GW (G₀W₀@PBE) predicts that InF3 (indium trifluoride) (space group No. 221) (-1% biaxial strain in the (110) plane) has a calculated smallest direct gap of 7.756 eV. Experiment gives unstrained InF3 (R-3c) a band gap of 8.2 eV. r²SCAN+rVV10 predicts that CuAgSc2Cl8 (space group No. 81) (+4.5% biaxial strain in the (110) plane) has a calculated smallest direct gap of 2.381 eV. DFT-HSE06 predicts that PbSnSi3Ge5 (space group No. 1) has a calculated smallest direct gap of 0.984 eV. HSE06@PBE gives Ge2Si (space group No. 12) a calculated smallest direct gap of 1.365 eV. GFN1-xTB (tight binding) predicts that ordered Ge0.25Si0.75 (space group No. 160) (+4.5% biaxial strain in the (0001) plane) has a calculated smallest direct gap of 0.519 eV. HSEsol gives a sheet of TeMoO6 a calculated smallest direct gap of 1.127 eV. DFT-PBEsol gives chalcopyrite CuGaSe2 (space group I-42d) (+3% uniaxial strain along [110], other dimensions held) (remark: doubtful: the gap is so narrow that the bands may be crossed or inverted) a calculated smallest direct gap of 0.104 eV. Experiment gives unstrained CuGaSe2 (chalcopyrite, I-42d) a band gap of 1.67 eV. PBE0@PBE gives GaAlN2 (space group P4/mmm) (-1.6% biaxial strain in the (001) plane) a calculated smallest direct gap of 4.373 eV. PBE+U predicts that rutile hafnium(IV) oxide has a calculated smallest direct gap of 3.900 eV. Experiment gives HfO2 (monoclinic, P21/c) a smallest direct gap of 5.61 eV (powder, 300 K, diffuse reflectance). DFT-r2SCAN predicts that AlGaScN3 (space group No. 156) (on the lattice of ScInAlN3) has a calculated smallest direct gap of 2.382 eV. PBE0@PBE predicts that SnPbI6 (space group No. 146) (-2.4% uniaxial strain along [11-20], other dimensions held) has a calculated smallest direct gap of 2.052 eV. DFT-r2SCAN predicts that 2H-germanium (remark: doubtful: the gap is so narrow that the bands may be crossed or inverted) has a calculated smallest direct gap of 0.065 eV. HSE06@PBE gives PbAg2GeO4 (space group No. 40) a calculated smallest direct gap of 2.883 eV. DFT-HSE06 predicts that ordered In0.5Ga0.5P (space group No. 156) has a calculated smallest direct gap of 1.512 eV. Experimentally, In0.5Ga0.5P (alloy, F-43m) has a band gap of 1.9 eV (298 K, direct, random alloy (disordered Ga/In)). HSE06@PBE predicts that beta-sodium tetrahydridoborate (space group No. 137) (started as P42/nmc) has a calculated smallest direct gap of 7.469 eV. HSE06@PBE gives ordered CdSe0.5Te0.5 (space group No. 156) (+2.4% biaxial strain in the (0001) plane) a calculated smallest direct gap of 0.832 eV. revPBE+D3(BJ) predicts that ZnMg2O3 (space group No. 164) (+2% uniaxial strain along [0001]) has a calculated smallest direct gap of 3.207 eV. PBE0 gives Al4P2BiSb (space group Pmm2) (-1.2% uniaxial strain along [010]) a calculated smallest direct gap of 1.610 eV. HSEsol gives a sheet of CuI (copper monoiodide) a calculated smallest direct gap of 3.377 eV. mBJ gives Hg2Zn3S4Se (space group Imm2) a calculated smallest direct gap of 1.717 eV. DFT-r2SCAN predicts that Sc2S2Se (space group No. 119) (at 6 GPa) has a calculated smallest direct gap of 0.594 eV. DFT (LDA) gives a sheet of GePH6F a calculated smallest direct gap of 4.412 eV. B3LYP predicts that ordered LiCl0.5Br0.5 (space group No. 156) (-1% biaxial strain in the (0001) plane) has a calculated smallest direct gap of 6.769 eV. DFT-r2SCAN predicts that In2ScAlN4 (space group Cm) has a calculated smallest direct gap of 1.826 eV. DFT-HSE06 gives a sheet of Bi2S3 (bismuth sulphide) a calculated smallest direct gap of 2.067 eV. DFT-HSE06 gives AgBF4 (silver fluoborate) (space group No. 63) (on the lattice of NaBF4) a calculated smallest direct gap of 5.375 eV. PBE0@PBE gives WN2 (tungsten dinitride) (space group No. 194) a calculated smallest direct gap of 2.850 eV. PBEsol+D3(BJ) predicts that ordered MgSe0.4Te0.6 (space group No. 12) (+2.25% shear strain between [100] and [010]) has a calculated smallest direct gap of 0.894 eV. DFT-PBEsol gives Nb2SrBa3O9 (space group No. 164) (-2% uniaxial strain along [0001]) a calculated smallest direct gap of 3.018 eV. PBE0+D3(BJ)-ATM predicts that Y2ScInN4 (space group Cm) (+2% biaxial strain in the (001) plane, other dimensions held) has a calculated smallest direct gap of 3.006 eV. HSEsol predicts that SnS2 (space group Fd-3m) has a calculated smallest direct gap of 2.002 eV. Measurements on SnS2 (P-3m1) find a smallest direct gap of 2.88 eV (optical measurement). DFT-PBE predicts that Y2ScAsN4 (space group Pmm2) has a calculated smallest direct gap of 0.465 eV.